Computed values

- orthorhombic Cr<sub>2</sub>Ge<sub>6</sub>Mo in C222, orthorhombic: PBE E<sub>f</sub> 0.0 eV per atom
- hexagonal Al<sub>9</sub>Co<sub>2</sub>K in P6/mmm, hexagonal: MACE-MPA-0 (machine-learned potential) (remark: without LO-TO splitting) highest optical phonon frequency at Γ 399 cm^-1
- orthorhombic CoO<sub>2</sub>SY in Pmm2, orthorhombic, 4.5 GPa: rev-vdW-DF2 a 3.762 Å, b 4.073 Å, lattice parameter c 4.050 Å, crystallographic density D<sub>x</sub> 5.670 g cm⁻³, mean NN distance 2.042 Å, average Y-site bond length (8 nearest neighbors) 2.667 Å
- BiCl<sub>4</sub>K, two-dimensional crystal: GLLB-SC calculated direct band gap 5.057 eV
- orthorhombic NbO<sub>4</sub>Sc in Cmc2<sub>1</sub>, orthorhombic: PBE calculated direct band gap 2.948 eV [lab value: NbO4Sc (monoclinic wolframite-type, P2/c): band gap 4.8 eV (powder, UV-vis diffuse reflectance)]
- tetragonal LiO<sub>3</sub>Ta in P4/mbm, tetragonal: PBE mean atomic volume 12 Å³/atom [lab value: LiO3Ta (R3c): volume 10.56 Å³/atom (diffraction)]
- cubic Rb<sub>4</sub>Se<sub>4</sub>Zr in P-43m, cubic, (110) in-plane biaxial strain of +2%, no out-of-plane cell relaxation: PBE (remark: doubtful) hole conductivity effective mass (directional harmonic mean) 5.410 m0
- trigonal Hg<sub>3</sub>S<sub>5</sub>SeZn<sub>3</sub> in P3m1, trigonal, (0001) in-plane biaxial strain of -1%: WC mean atomic volume 23 Å³/atom
- rhombohedral BiLiO<sub>6</sub>Zr<sub>2</sub> in R3, rhombohedral: SevenNet-0 (machine-learned potential) mean atomic volume 14 Å³/atom
- Hf2ZrNbO8 in Pmm2, +2% uniaxial strain along [100]: PET-OMAD-S (machine-learned potential) mean atomic volume 11 Å³/atom
- NbS<sub>2</sub>Se<sub>2</sub>W, two-dimensional crystal, biaxially strained in plane by -0.75%: PBE mean NN distance 2.487 Å, thickness t measured between outermost atomic centres 3.546 Å, minimum distance from S to its nearest neighbors 2.399 Å, d<sub>max</sub> from S to its first coordination shell 2.523 Å
- tetragonal AsNbO<sub>4</sub> in P-4m2, tetragonal: PBEsol E<sub>f</sub> -1.8 eV per atom
- PbZrO3 in P4mm: LDA mean atomic volume 14 Å³/atom [lab value: PbZrO3 (Pbam): volume 14.27 Å³/atom (100 K, diffraction)]
- orthorhombic Al<sub>2</sub>CuRu in Cmme, orthorhombic: PBE a 5.107 Å, b 8.215 Å, lattice parameter c 5.162 Å, crystallographic density D<sub>x</sub> 6.704 g cm⁻³, mean NN distance 2.560 Å, minimum distance from Ru to its nearest neighbors 2.567 Å
- trigonal AlGa<sub>5</sub>N<sub>6</sub> in P3m1, trigonal, uniaxial strain ∥ [11-20]: +1%, transverse dimensions constant: PBEsol mean NN distance 1.936 Å, minimum distance from N to its nearest neighbors 1.899 Å, d<sub>max</sub> from N to its first coordination shell 1.962 Å
- ScTe2Bi3Se in R3m: PBE+D3(BJ) electronic density of states near the Fermi level (within about 0.2 eV) 0.527 states/eV per atom